Calculations on B2 MgY with r²SCAN yield a cell volume per atom of 27.8 Å³/atom. When it is measured, the volume is 27.20 Å³/atom (diffraction).
With HSE, we obtain for spinel Al2ZnS4 a calculated smallest direct band-gap energy Eg,dir of 3.46 eV.
With r2SCANh, we obtain for MgHgSi2P4 [I-4] a net magnetic moment μ of 0.00 μ_B/atom.
Calculations on the (10-10) face of GaCr2C MAX phase [P63/mmc, #194] (no spin) with r²SCAN yield an E_vac − EF of 4.36 eV.
Calculations on the (121) face of Ni4Fe [I4/m, #87] with r²SCAN yield an E_vac − EF of 4.97 eV. Measurements on Ni4Fe (Fm-3m) find a work function of 5 eV.
Calculations on InBi2S4I [C2/m, #12] with r2SCAN+rVV10 yield a modulus of rigidity (G) of 21 GPa and an E of 51 GPa.
With r²SCAN, we obtain for the (210) surface of D03 Fe3Co [Fm-3m] an E_surf of 2.75 J/m2.
With r²SCAN, we obtain for Pd2YP2 [I4/mmm, #139] a cell volume per atom of 16.5 Å³/atom.
Calculations on Al8In23YP32 [P-42m, #111] with r2SCANh yield a calculated band gap Eg of 2.26 eV.
With r²SCAN, we obtain for nitrogen in an interstitial position (N_{i}) in Co10MnB3 [Fm-3m, #225] a N binding energy (one added atom) of -0.91 eV, a ΔV_rel(N_i) of 4.7 Å3 and a N-induced change in net cell magnetic moment (one atom added) of -1.91 μ_B.
With the study of doping limits (r2SCAN, against HSE06's band edges), we obtain for VLiO3 [R-3, #148] an n-type Fermi-level pinning position below the conduction band edge of 0.78 eV and a p-type doping limit above the VBM of 2.18 eV.
Calculations on ZnCd4Se5 [R3m, #160] with DD-r2SCANH with spin-orbit coupling yield a minimum direct energy gap less the fundamental gap with the dielectric-dependent hybrid DD-r²SCANH of 0.00 eV.
With r²SCAN, we obtain for spinel CdGa2O4 [Fd-3m] a calculated smallest direct band-gap energy Eg,dir of 2.45 eV. As measured, it has a band gap of 3.5 eV (powder, diffuse reflectance).
With r2SCAN, quasi-harmonic to first order, we obtain for Ni2ZrCaAs2 [P-3m1, #164] a mean linear thermal expansion coefficient at room temperature from r2SCAN of 11.0 ppm/°C, an average linear thermal expansion coefficient from 300 to 1000 K calculated with r2SCAN of 11.6 ppm/°C, an average Grüneisen parameter at room temperature (r2SCAN) of 1.49 and a r2SCAN thermal pressure coefficient at room temperature of 3.34 MPa/K.
With r2SCAN, against HSE06's band edges, we obtain for interstitial O in Y3IrO6 [R-3] an acceptor ionization energy of 1.05 eV and an ionisation energy of the defect's deepest level with respect to the closer band edge of 1.37 eV.
With r²SCAN, we obtain for Mo2Ta2C3 [R-3m, #166] a cell volume per atom of 11.8 Å³/atom.